First-principles data

Task: estimate the DFT-r2SCAN result for Co1 Ni1 Sb4 V2 (space group P312).
Answer: heat of formation -0.06 eV atom⁻¹

Task: estimate the DFT-r2SCAN result for Ag2 Al4 Co1 Ta1 (space group P4/mmm) (remark: doubtful: it includes the strain energy of another functional's geometry).
Answer: heat of formation -0.12 eV atom⁻¹

Task: estimate the HSE06+D3 result for Cl2 Sr2 Te1 (space group R3̄m).
Answer: theoretical band gap 3.65 eV

Q: What does DFT-PBEsol give for Ni3 Sb4 Sr2 (space group P4̄m2)?
A: The heat of formation is -0.57 eV atom⁻¹.

Q: What does MACE-MPA-0 (machine-learned potential) give for Ta5 W2 (space group C2/m)?
A: The lowest optical phonon frequency at Γ (imaginary shown as negative) is 92.87 cm^-1.

Q: What does HSE06+D3 give for Ge2 H4 O2 S1 Se1 (space group Pc) (at 4 GPa)?
A: The theoretical band gap is 3.35 eV.

Q: What does DFT-r2SCAN give for Lu1 N2 Y1 (space group P3̄m1)?
A: The heat of formation is -2.06 eV atom⁻¹.

Task: estimate the DFT-r2SCAN result for Al1 In2 Pd1 Rh2 Zr3 (space group Amm2) (+2% biaxial strain in the (001) plane, other dimensions held).
Answer: avg. NN distance rNN 2.691 Å, minimum first-shell coordination distance d_min of Al 2.528 Å and distance from Al to its farthest first-shell neighbor 3.146 Å

Task: estimate the MACE-MPA-0+D3(BJ) (machine-learned potential) result for In2 O4 Sr1 (space group I4/mmm).
Answer: incompressibility 110 GPa

Task: estimate the EAM (force field) result for Co1 Ni9 Pd2 (space group P4/mmm).
Answer: elastic constant C44 98.53 GPa, νH 0.322, aggregate compressional wave velocity VP 5.197 km s⁻¹, isotropic aggregate VS 2.665 km s⁻¹ and elastic Debye temperature θD 391.8 K

Q: What does PBEsol+DMFT give for PtFe (space group R-3m)?
A: The largest persistent d-electron local moment in the paramagnet is 2.664 μ_B and the largest instantaneous d-shell magnetic moment is 2.855 μ_B.

Task: estimate the GAM result for Ba2SrIrO6 (space group Fm-3m).
Answer: volume 16.4 A^3/atom
Experiment gives Ba2SrIrO6 (R-3m) a volume of 15.63 Å³/atom (298 K, diffraction).

Q: What does PET-MAD-S 1.6 (machine-learned potential) give for F6 Mg1 Tc1 (space group R3̄)?
A: The elastic constant C44 is 33.86 GPa, the νH is 0.100, the aggregate compressional wave velocity VP is 3.700 km s⁻¹, the isotropic aggregate VS is 2.467 km s⁻¹ and the elastic Debye temperature θD is 344.7 K.

Q: What does AM05 give for Ca1 Co1 Ge1 (space group C2/m) (at 6 GPa)?
A: The volume is 17.5 A^3/atom.

Q: What does r2SCAN+rVV10 give for CrSeBr (space group C2/m) (spins parallel)?
A: The volume is 23.3 A^3/atom.

Q: What does rVV10 give for Br1 C1 N1 (space group Imm2)?
A: The volume is 23.0 A^3/atom.

Q: What does DFT-r2SCAN give for K2 P2 Rb2 Zn1 (space group R3̄m) (+3.6% uniaxial strain along [1-100])?
A: The theoretical band gap is 1.15 eV.

Task: estimate the BEEF-vdW result for S2 Ti1 (space group R3̄m) (at 3 GPa).
Answer: volume 20.1 A^3/atom
Experiment gives S2 Ti1 (C2/m) at ambient pressure a volume of 39.12 Å³/atom (diffraction).

Task: estimate the LC-ωPBE result for As2 Ba1 Ge1 O8 (space group C2/m).
Answer: theoretical direct gap Eg,dir 10.75 eV

Q: What does DFT (LDA) give for Al2 As3 In4 N3 (space group P3m1)?
A: The DOS within ~0.4 eV of EF is 0.149 states/eV per atom.

Q: What does DFT-PBEsol give for Ca1 O8 P2 Ti1 (space group C2/m) (+3.6% biaxial strain in the (100) plane) (remark: doubtful: two programs disagree under PBEsol)?
A: The strain energy is 16.66 meV atom⁻¹.

Task: estimate the DFT-PBEsol result for MnNi2In3 (space group P4/mmm) (at 4.5 GPa).
Answer: volume 15.0 A^3/atom

Task: estimate the DFT-HSE06 result for Ta1 V7 (space group I4/mmm) (+3% shear strain between [001] and [100]).
Answer: theoretical band gap 0.00 eV

Task: estimate the sX-LDA result for β-HgS (-3.6% uniaxial strain along [111]).
Answer: volume 25.1 A^3/atom
As measured, unstrained HgS (F-43m) has a volume of 25.05 Å³/atom (diffraction).